| formula | symmetry | case | functional | remark | result | observed |
|---|---|---|---|---|---|---|
| rhombohedral Bi2Ni2TiMg | R3m, No. 160 | biaxially strained by -2% in the (0001) plane | PBEsol | - | relative change in the (0001) interplanar spacing 1.670 % | - |
| trigonal GaIn3Se4 | P3m1, No. 156 | - | GW (G₀W₀@PBE) | - | calculated E_gap 0.85 eV | - |
| CdZn3Se4 | P3m1 | on the lattice of CdZn3S4 | HSE06@PBE | - | calculated E_gap 2.14 eV | CdZn3Se4 (alloy, F-43m): band gap 2.46 eV (film, 15 K, photoluminescence) |
| cubic HgCsCl3 | Pm-3m, No. 221 | uniaxial strain ε = +0.75% along [110] | MACE-MPA-0 (machine-learned potential) | - | lowest zone-center optical phonon frequency (negative if imaginary) 35.51 cm^-1 | - |
| Ag5InSn2 | Pmm2 | at 2 GPa | SCAN | - | N(E) within ~0.2 eV of E_F 0.245 states/eV per atom | - |
| monoclinic Ru2GeSi | P2_1, No. 4 | uniaxial strain ε = +0.75% along [010] | PET-OMat-S (machine-learned potential) | - | lowest zone-center optical phonon frequency (negative if imaginary) 121.4 cm^-1 | - |
| Nb5Si3 | P63/mcm | - | r2SCAN | doubtful: it includes the strain energy of another functional's geometry | E_form -0.61 eV atom⁻¹ | Nb5Si3 (I4/mcm): formation enthalpy -452.2 kJ/mol |
| rhombohedral GaBAsP | R3m, No. 160 | uniaxial strain ε = -0.75% along [1-100] | r2SCAN+rVV10 | without LO-TO splitting | highest Γ-point phonon frequency 719 cm^-1 | - |